Calculated properties

According to r2SCAN, TeSe3O8 (C2, No. 5) has an atomic volume of 14.3 Å³ per atom.

According to r²SCAN+rVV10, CsLi2BiBr6 (R-3, No. 148) has an atomic volume of 36.1 Å³ per atom.

At the r2SCAN level, YSc3Si6Ge6 (Cm, No. 8) shows an atomic volume of 18.2 Å³ per atom.

According to PET-OMAD-S (machine-learned potential), Ba2SrSnTe4 (Amm2, No. 38) has an atomic volume of 38.4 Å³ per atom.

According to PBEsol, TiCo (Cmcm, No. 63) has an atomic volume of 12.8 Å³ per atom.

At the HSE12 level, AgPdZnSi2 (C2) shows an atomic volume of 16.9 Å³ per atom.

According to PBEsol, ZrTi6Sb6 (P6/mmm) has an atomic volume of 19.3 Å³ per atom.

When MnNi3 (Pm-3m) is measured, the volume is 11.60 Å³/atom (diffraction). According to PET-OMat-S (machine-learned potential), L12 MnNi3 (Pm-3m) has an atomic volume of 11.2 Å³ per atom.